Computed values

| crystal | symmetry | system | experimental value | theory | remark | result |
|---|---|---|---|---|---|---|
| L10 NiFe | P4/mmm | -1.5% uniaxial strain along [100] | unstrained NiFe (alloy, Fm-3m): ordered moment = 2.6 μB (for Fe, neutron diffuse scattering) | WC | - | D(E) averaged from about 0.2 eV below to about 0.2 eV above EF 0.649 states/eV per atom; spin polarisation near the Fermi level -36.05 %; maximum site-projected spin moment 2.612 μB |
| Al1 In3 N4 | P-43m | (001) biaxial strain, ε = -1% | - | HSE06 | - | computed Eg 1.53 eV |
| Al1 B8 Cd2 Ta1 | P6/mmm | - | - | r2SCAN | doubtful | atomic volume 10.1 Å3/atom |
| MgCd2Zn3S6 | P3m1 | - | - | PBEsol | - | atomic volume 21.5 Å3/atom |
| Pd7 Zn1 | Fm-3m | in the Au7Zn lattice | - | r2SCAN | - | D(E) averaged from about 0.2 eV below to about 0.2 eV above EF 1.708 states/eV per atom |
| CsNbS2 | P-6m2 | - | - | LDA | - | atomic volume 21.1 Å3/atom |
| Mo1 O8 Pb1 Sr1 W1 | I-4 | - | - | DD-RSH-CAM+SOC | - | computed Eg 5.38 eV |
| Al6 Hf1 Ru3 Ti2 | Imm2 | - | - | vdW-DF3-opt1 | - | atomic volume 14.7 Å3/atom |
| Al1 Ga1 In6 P8 | R3m | - | - | r²SCAN+rVV10 | doubtful: it includes the strain energy of another functional's geometry | E_form -0.40 eV per atom |
| Cu1 Ni1 V1 | P-6m2 | - | - | HSE06 | - | E_form 0.14 eV per atom |
| Cu2 Se1 Te2 | C2/m | in the Ag2Te2Se lattice | - | SCAN+rVV10 | doubtful: the cell isn't fully relaxed | computed Eg 0.00 eV |
| Fe1 Ir5 | Cmmm | -1.2% uniaxial strain parallel to [100] | - | PBEsol | - | D(E) averaged from about 0.4 eV below to about 0.4 eV above EF 1.077 states/eV per atom; frequency of the highest optical mode at Γ in the computed cell 220.1 cm^-1; maximum site-projected spin moment 1.944 μB; energy difference ΔE with respect to the unstrained lattice 2.564 meV per atom; uniaxial stress (+ tensile, − compressive) -4.886 GPa |